Ti2HgI2Br2 (C2/m, #12); r2SCAN; calculated smallest direct gap 0.372 eV
BiSeBr (P6_3mc, #186), (0001)-plane biaxial strain: +2.25%; HSE06+D3; calculated smallest direct gap 1.989 eV; E_strained − E_unstrained 6.395 meV/atom; avg. in-plane stress (+ = tension) 1.409 GPa [observed: BiSeBr (Pnma): smallest direct gap = 1.54 eV (film, room-temperature photoluminescence peak)]
Sn2Ge2SSe3 (Pm, #6), (001)-plane biaxial strain: +2%; MS1; calculated smallest direct gap 1.190 eV
Ag2ZnZrTe4 (I-4, #82); PBEsol; calculated smallest direct gap 1.024 eV
TaGaSCl4 (C2, #5); rVV10; calculated smallest direct gap 2.323 eV
Ba2Ag5LaSe5S (Cm, #8), (010)-plane biaxial strain: +1%; PBEsol; calculated smallest direct gap 1.109 eV
ZrSiC2 (P6_3mc, #186), (0001)-plane biaxial strain: -0.75%; vdW-DF2; calculated smallest direct gap 0.992 eV
beta-Ga2O3 (C2/m), +2% uniaxial strain along [010], other dimensions held; LAK; calculated smallest direct gap 3.138 eV [observed: unstrained Ga2O3 (β, C2/m): smallest direct gap = 4.9 eV (ARPES)]
CaMg2CdO4 (Cmmm), -3% biaxial strain in the (001) plane; DD-RSH-CAM; calculated smallest direct gap 6.168 eV
Cd5SeTe4 (R3m, #160), (0001) biaxial strain, ε_∥ = -3%, ε_⊥ = 0; rev-vdW-DF2; calculated smallest direct gap 0.275 eV [observed: unstrained Cd5SeTe4 (alloy, F-43m): band gap = 1.43 eV (photoluminescence)]
MgZnSe2 (R3m), +1.5% biaxial strain in the (0001) plane; HSE06; calculated smallest direct gap 2.583 eV
SrMg3SnN4 (Cm, #8), (001)-plane biaxial strain: +0.75%; DD-r2SCANH; calculated smallest direct gap 2.636 eV
YAlIn2N4 (P-42m, #111); RS-DDH; calculated smallest direct gap 2.376 eV
AgAlO2 (P6_3/mmc, #194), (0001)-plane biaxial strain: +2%; GLLB-SC; calculated smallest direct gap 3.714 eV
Ga3AlSb4 (Cm, #8); PBE0; calculated smallest direct gap 1.494 eV
Na2SrSbF (P4/mmm, #123); PBEsol; calculated smallest direct gap 0.974 eV
Ca4AsS2Cl (I4/mmm); HSE06; calculated smallest direct gap 2.269 eV
RbBrF2 (R-3m, #166), (0001)-plane biaxial strain: -0.75%; vdW-DF3-opt1; calculated smallest direct gap 2.773 eV
HgNO2 (P2_1/c, #14), at p = 3 GPa; HSE06+D3(BJ); calculated smallest direct gap 3.069 eV
Al2Se3 (Imm2); MVS; calculated smallest direct gap 2.352 eV [observed: Al2Se3 (wurtzite, P63mc): band gap = 3.1 eV (298 K)]
BaTi2O5 (Pmmn, #59); DSH; calculated smallest direct gap 6.660 eV
wurtzite AlP (P6_3mc, #186), at p = 0.5 GPa; rSCAN; calculated smallest direct gap 2.869 eV [observed: AlP (F-43m) at ambient pressure: smallest direct gap = 3.6 eV (298 K)]
ZnAl2SnN4 (I-42m, #121); DD-RSH-CAM; calculated smallest direct gap 3.430 eV
BiGaF6 (R-3, #148), (11-20) biaxial strain, ε_∥ = +1%, ε_⊥ = 0; GLLB-SC; calculated smallest direct gap 7.919 eV
AlBN2 (P-4m2, #115); RS-DDH; calculated smallest direct gap 4.809 eV
CdHg3TeSe3 (Cm, #8); r2SCANh; calculated smallest direct gap 0.204 eV
Li2CdSnTe3Se (Cm, #8); HISS+SOC; calculated smallest direct gap 1.652 eV
In5Sb3Se3 (Pmm2, #25); HSE06; calculated smallest direct gap 0.435 eV
SrPdF6 (Fm-3m, #225); HSE12s; calculated smallest direct gap 5.333 eV
InHBr2 (P6_3/mmc, #194); rVV10 (remark: doubtful: the gap is so narrow that the bands may be crossed or inverted); calculated smallest direct gap 0.999 eV
Ba2BeN2 (I4/mmm, #139), +1.5% uniaxial deformation along [100], cell otherwise fixed; GW (G0W0@PBE); calculated smallest direct gap 1.696 eV
PbSiN2 (I-42d, #122); MS0; calculated smallest direct gap 0.951 eV